Computed values

cubic MnNiSn (110) surface (No. 216), 6.1 Å film
functional: HSE06
mean density of states in a window of roughly ±0.2 eV centred on E<sub>F</sub>: 0.307 states/eV per atom
largest local spin magnetic moment μ<sub>spin</sub>: 4.369 Bohr magnetons

CaRh2Si2 (I4/mmm)
functional: r2SCAN
a-axis lattice constant: 4.073 Å
c lattice constant: 10.01 Å
experimental value: a = 4.07 Å (powder X-ray diffraction)

tetragonal In<sub>2</sub>GaAl<sub>2</sub>As<sub>5</sub> (No. 119)
functional: r2SCAN
calculated width of the largest electronic gap close to E<sub>F</sub>: 0.997 eV
calculated energy gap between occupied and unoccupied states: 0.997 eV

Al5As3Sb2 (Cm), Sn substituting for Sb, 1 in 6
functional: r2SCAN
remark: doubtful: the moment doesn't fit the electron count, so bands are partly filled on this k-mesh
total spin moment m<sub>s</sub> of the cell: 0.667 Bohr magnetons
largest local spin magnetic moment μ<sub>spin</sub>: 0.099 Bohr magnetons